{"formula": "C4H8N2O2Se", "sg": "P-1", "case": "+3% uniaxial strain along [010]", "xc": "mBEEF", "calculated bandgap energy [eV]": 2.8}
{"formula": "C20H16Br2", "sg": "P-1", "case": "-1.5% biaxial strain in the (001) plane", "xc": "DFT (LDA)", "calculated minimum vertical band gap [eV]": 3.343}
{"formula": "VNiSi", "sg": "Pnma", "case": "-3% equibiaxial strain in (010), other strain components zero", "xc": "PET-OMat-S (machine-learned potential)", "E_strain [meV per atom]": 33.20, "average of the two in-plane principal stresses (tension taken as positive) [GPa]": -15.55}
{"formula": "WCo3", "sg": "P-6m2", "xc": "rVV10", "V/N [Å^3/atom]": 13, "measured": "WCo3 (P63/mmc): volume 11.69 Å³/atom (diffraction)"}